DFT results

When a TiTaMoCo(110) slab (F-43m) (film thickness 4.3 Å) is calculated with N12 (remark: doubtful: it includes the strain energy of another functional's geometry), the surface energy σ is 2.6 J/m^2.

We ran DFT (r2SCAN) on an ordered Cd0.5Hg0.5S0.25Te0.75(010) slab (Cm) (film thickness 6.7 Å) and found that its ionization energy is 5.4 eV.

When a CsBr(11-20) slab (P63/mmc) (film thickness 12.4 Å) is calculated with MS2, the CBM depth below vacuum is 1.0 eV.

We ran hybrid DFT (HSE06) on a neutral C interstitial in Pd2AuAgSn4 (P-3m1) (32-atom simulation cell, with respect to the elemental phases) (remark: doubtful: it includes the strain energy of another functional's geometry) and found that its energy of formation is 4.1 eV.

We ran SevenNet-0 (machine-learned potential) on a neutral O vacancy (site 1 of 6) in HfTi2O6 (P1) (36-atom simulation cell, with respect to the elemental phases) and found that its energy of formation is 4.6 eV.

When a vacancy-ordered double perovskite Rb2ZrCl6(111) slab (film thickness 5.8 Å) is calculated with DFT (r2SCAN), the calculated band-gap energy is 4.2 eV.

We ran r2SCAN+rVV10 on a Zn-for-Cu substitution in CuSnSb (F-43m) (on 1 of 8 sublattice sites) and found that its calculated electronic gap between occupied and empty levels is 0.000 eV.

When a TaNi4Al5(101) slab (P4/mmm) (film thickness 11.2 Å) is calculated with DFT (r2SCAN), the work function is 4.4 eV.

When a neutral O interstitial in InSeS (P21/c) (24-atom simulation cell, with respect to the elemental phases) is calculated with DFT-PBEsol, the energy of formation is -0.8 eV.

When Hf3ZrSe8 (R-3m) is calculated with HSE06+D3(BJ), the calculated band-gap energy is 0.7 eV.

We ran B1WC on CaGe2O5 (Pbam) and found that its calculated widest gap in the density of states around EF is 4.634 eV and its calculated electronic gap between occupied and empty levels is 4.634 eV.

When a Ni-for-Se substitution (site 1 of 3) in HfSe3 (P21/m) (on 1 of 24 sublattice sites) is calculated with rVV10, the DOS within ~0.4 eV of EF is 0.234 states/eV per atom.

We ran DFT-PBEsol on a Hf-for-Ca substitution in davemaoite (CaSiO3) (Pm-3m) (on 1 of 8 sublattice sites) (remark: doubtful: the cell's symmetry or starting geometry may have kept it from a lower structure) and found that its substitution energy is 6.3 eV.

When a neutral Al vacancy (site 4 of 4) in GaAl4B3N8 (Cm) (32-atom simulation cell, with respect to the elemental phases) is calculated with r2SCAN+D4, the energy of formation is 8.8 eV.

We ran DFT (LDA) on a neutral In-on-Ga antisite (site 2 of 3) in InGa5P6 (P2) (24-atom simulation cell, with respect to the elemental phases) (remark: doubtful: it includes the strain energy of another functional's geometry) and found that its energy of formation is 0.4 eV.

We ran mBEEF on the (100) surface of NpPd2Ge2 (I4/mmm) (6.2 Å film) and found that its calculated band-gap energy is 0.0 eV.

As measured, Tl3AsSe3 (R3m) has a volume of 28.50 Å³/atom (diffraction). When Tl3AsSe3 (R3m) is calculated with DFT (r2SCAN), the atomic volume is 30 Å3/atom.

We ran PET-OMat-S (machine-learned potential) on PtAu3 (R-3m) and found that its heat of formation is 0.0 eV/atom.

We ran MACE-MPA-0 (machine-learned potential) on the (001) surface of Pd4Te (P-421c) (11.5 Å film) and found that its surface energy σ is 1.0 J/m^2.

When the (101) surface of Ti5GaSb2 (I4/mcm) (11.5 Å film) is calculated with hybrid DFT (HSE06), the work function is 3.8 eV.

We ran DFT (r2SCAN) on a two-dimensional (2D) nanosheet of Nb3ReSe8 (Cm) (1L) and found that its max. atomic spin moment ms is 0.644 Bohr magnetons.

When a neutral P-on-Pd antisite in LaPd4P2 (P42/mnm) (simulation box of 28 atoms) is calculated with DFT (r2SCAN), the DOS within ~0.4 eV of EF is 0.476 states/eV per atom.

We ran MVS on an Ag-for-In substitution in blue gold (AuIn2) (doped with 12.5% silver) and found that its DOS within ~0.4 eV of EF is 0.354 states/eV per atom.

When Ir4Bi3AsS4 (R3) is calculated with DFT-PBEsol, the longitudinal acoustic velocity (polycrystalline average) is 4.699 km s⁻¹, the isotropic aggregate VS is 2.648 km s⁻¹ and the θD from the mean sound velocity is 331.7 K.